Simulation summary

A sheet of FeSe (+1.6% biaxial strain in its plane) was studied in WC (remark: doubtful), where its N(E) within ~0.2 eV of EF equals 0.641 states/eV per atom.
CrSi₂ in P6₄22 was studied in PBE, where its elastic stiffness coefficient c33 equals 410.6 GPa, its elastic stiffness coefficient c44 equals 152.1 GPa, its Poisson's ratio from the Hill-averaged bulk and shear moduli equals 0.184, its longitudinal wave speed cL in a polycrystal equals 8.970 km s⁻¹, its polycrystalline shear wave velocity equals 5.580 km s⁻¹ and its Debye temperature (elastic) equals 802.5 K. Measurements on it find a C33 of 385.2 GPa (single crystal), a C44 of 149.1 GPa (single crystal), a Poisson's ratio of 0.16 (single crystal) and a Debye temperature of 793 K (single crystal, from elastic constants, from the single-crystal elastic constants of Nakamura).